{"compound": "Ca4Sb2Te", "space_group": "I-42d", "method": "DFT-r2SCAN", "magnetization M [μ_B/atom]": 0.00}
{"compound": "La4Co3O9", "space_group": "Pnma", "method": "DFT-r2SCAN", "largest atom-resolved magnetic moment [μB]": 2.38, "net magnetization [T]": 0.00, "ferromagnetic stabilization energy relative to the lowest competing magnetic order [meV per magnetic atom]": -93}
{"compound": "Na3CuO2", "space_group": "Ibam", "system": "start: r²SCAN", "method": "GW (G₀W₀@r2SCAN)", "calculated band-gap energy [eV]": 2.90}
{"compound": "CaAl2Ge2", "space_group": "I4/mmm", "method": "DFT-r2SCAN", "magnetization M [μ_B/atom]": 0.00}
{"compound": "NiAsO3", "space_group": "P-31m", "system": "neutral nickel vacancy (V(Ni)), nickel chemical potential at its upper limit", "method": "r2SCAN+U", "ΔEf [eV]": 5.29}
{"compound": "Hg8Cd23ReTe32", "space_group": "P-42m", "method": "r2SCAN+rVV10", "average volume per atom [Å³/atom]": 34.5}
{"compound": "Zr5CSb3", "space_group": "P63/mcm", "system": "(10-10) surface", "method": "DFT-r2SCAN", "work function Φ [eV]": 4.16}
{"compound": "Y5TiN4", "space_group": "C2/m", "method": "DFT-r2SCAN", "formation enthalpy [eV/atom]": -1.40}
{"compound": "Ga16Ge8SeS7", "space_group": "I-4", "system": "(100) surface", "method": "DFT-r2SCAN", "γ_surf [J/m^2]": 0.66}
{"compound": "Dy2Cu3Ga", "space_group": "Cm", "method": "DFT-r2SCAN", "B0 [GPa]": 89}
{"compound": "thiospinel CuRh2S4", "method": "DFT-r2SCAN", "average volume per atom [Å³/atom]": 16.8, "measured": "volume = 16.76 Å³/atom (diffraction)"}
{"compound": "ZnSiAsP", "space_group": "I212121", "method": "derived from HSE06, and from the study of doping limits (r2SCAN, against HSE06's band edges)", "energy span from the hole-doping limit to the electron-doping limit [eV]": 1.85}
{"compound": "CePt2Au3", "space_group": "Imm2", "system": "(011) surface", "method": "DFT-r2SCAN", "γ_surf [J/m^2]": 1.27}
{"compound": "HoRh6Sb4", "space_group": "P-6m2", "method": "DFT-r2SCAN", "formation enthalpy [eV/atom]": -0.63}
{"compound": "TlAgTe2", "space_group": "P4/nmm", "system": "(102) surface", "method": "DFT-r2SCAN", "remark": "perhaps lowered by a distortion", "γ_surf [J/m^2]": 0.27}
{"compound": "TiIrZn2", "space_group": "Fm-3m", "method": "DFT-r2SCAN", "crystallographic density Dx [g/cm^3]": 11.04, "signed distance to the hull of all other phases (positive above) [meV atom⁻¹]": 120, "cohesion energy [eV/atom]": 4.11, "Fermi-level density of states [per eV per atom]": 0.38}
{"compound": "CaMg8Ni4", "space_group": "I4/mmm", "method": "DFT-r2SCAN", "magnetization M [μ_B/atom]": 0.00}
{"compound": "Y3In5S12", "space_group": "P21/m", "method": "a fit to the RPA's screening (on r2SCAN's bands)", "inverse range of the dielectric screening [Å⁻¹]": 1.27}
{"compound": "YZr4N5", "space_group": "C2/m", "method": "DFT-r2SCAN", "magnetization M [μ_B/atom]": 0.00}
{"compound": "chalcopyrite CdGeP2", "method": "G₀W₀@r2SCAN (with r2SCAN's spin-orbit coupling added)", "calculated Eg^dir (G0W0+SOC) [eV]": 1.64, "calculated difference between the direct and fundamental band gaps (G0W0+SOC) [eV]": 0.00}
{"compound": "Cu2MgSnSe4", "space_group": "I-4", "method": "DFT-HSE06", "calculated smallest direct gap [eV]": 1.00, "calculated fundamental gap including spin–orbit effects [eV]": 0.91}
{"compound": "thortveitite-type In2Si2O7", "method": "DD-r2SCANH with spin-orbit coupling", "DD-r2SCANH minimum direct gap minus fundamental gap [eV]": 0.13}
{"compound": "SiS2", "space_group": "P21/c", "method": "r2SCAN+rVV10", "average volume per atom [Å³/atom]": 24.4, "measured": "SiS2 (I-42d): volume = 21.34 Å³/atom (diffraction)"}
{"compound": "LiRuSn4", "space_group": "I4/mcm", "method": "r2SCAN+rVV10", "magnetization M [μ_B/atom]": 0.00}
{"compound": "AgCdInSe3", "space_group": "I-42d", "method": "r2SCAN+rVV10", "B0 [GPa]": 54}
{"compound": "SnO", "space_group": "Cmce", "method": "rev-vdW-DF2", "formation enthalpy [eV/atom]": -1.29, "measured": "SnO (P4/nmm): formation enthalpy = -280.7 kJ/mol (298 K)"}
{"compound": "TaNb2O6", "space_group": "P42/mnm", "system": "(110) surface", "method": "DFT-PBEsol", "work function Φ [eV]": 4.03}
{"compound": "HgCd2Te3", "space_group": "Cc", "system": "(010) surface", "method": "r2SCAN+rVV10", "electron affinity at the semilocal level [eV]": 4.61, "E_vac − E_VBM (semilocal DFT) [eV]": 5.32}
{"compound": "SrNi4O8", "space_group": "R-3m", "method": "DFT-r2SCAN", "average volume per atom [Å³/atom]": 12.7}
{"compound": "Ba2GeTe2Se2", "space_group": "P21/m", "system": "neutral selenium vacancy (V(Se))", "method": "DFT-r2SCAN", "change in total supercell magnetisation on introducing a vacancy [μB]": 0.00}
{"compound": "Ir2Si", "space_group": "Pnma", "system": "(010) surface", "method": "DFT-r2SCAN", "work function Φ [eV]": 5.14}
{"compound": "RhAsSe", "space_group": "P213", "system": "neutral selenium vacancy (V(Se))", "method": "r2SCAN+rVV10", "change in total supercell magnetisation on introducing a vacancy [μB]": 0.00}